Simulation summary

## yellow-phase CsPbI3, structure relaxed with r2SCAN+rVV10
HISS results
computed least direct gap: 3.47 eV

## Cu2CdSiS4 [Pmn21]
HSEsol results
computed least direct gap: 2.36 eV
observed: band gap 2.52 eV (powder, UV/Vis/NIR diffuse reflectance)